DFT results

Crystal  Space group  System  Method  Atomic volume [Å3/atom]  experiment
RbYIn$_{2}$I$_{6}$  R3  -  PET-MAD-S 1.6 (machine-learned potential)  47.9  -
delta-AuSn  P6$_{3}$/mmc  uniaxially strained by +3% along [1$\bar{1}$00]  HISS  22.8  unstrained AuSn (P63/mmc): volume 22.35 Å³/atom (diffraction)